Compound  Space group  System  measured  Method  V/N [Å³ per atom]
rock-salt ScN  Fm-3m  -  volume = 10.94 Å³/atom (diffraction)  WC  11.2
MgLaLuO₄  #107  P = 6 GPa  -  DFT (r2SCAN)  12.1
hexagonal diamond Si  P63/mmc  +0.8% uniaxial strain along [0001]  unstrained Si (Fd-3m): volume = 20.02 Å³/atom (300 K, diffraction)  DFT-PBEsol  20.1
C54-TiSi₂  -  under uniaxial strain of +2% in the [010] direction  unstrained TiSi2 (Fddd): volume = 14.14 Å³/atom (diffraction)  DFT (LDA)  13.8
B2 AlRu  -  -  volume = 13.39 Å³/atom (diffraction)  SCAN  13.0
TaNb₄N₅  #8  -1.5% isotropic strain within the (001) plane  -  DFT-PBEsol  10.4
Al₂AsSb  #25  -  -  DFT-PBEsol  25.9
Hf₂SiGe  #12  -  -  DFT (r2SCAN)  18.1
Sn₂Pb₃Ge₅  #119  -  -  SCAN  30.6
pyrite-type RuO₂  -  -  RuO2 (P42/mnm): volume = 10.45 Å³/atom (diffraction)  DFT-PBE  9.7
Al₅NP₃As  #44  -  -  r2SCAN+D3(BJ)  18.2
Zn₄S₃Se  #156  +1% isotropic strain within the (0001) plane  -  DFT-PBEsol  20.3
MgGe₂TeO₆  #225  -  -  MACE-MPA-0 (machine-learned potential)  12.2
Ge₂Si  #119  -1% isotropic strain within the (001) plane  -  DFT-PBEsol  21.7
Ba₂TiSnO₆  #123  +1% isotropic strain within the (110) plane  -  MACE-MPA-0 (machine-learned potential)  14.0
Li₂AuGe  #216  P = 1.5 GPa  Li2AuGe (F-43m) at ambient pressure: volume = 14.68 Å³/atom (diffraction)  DFT (r2SCAN)  14.4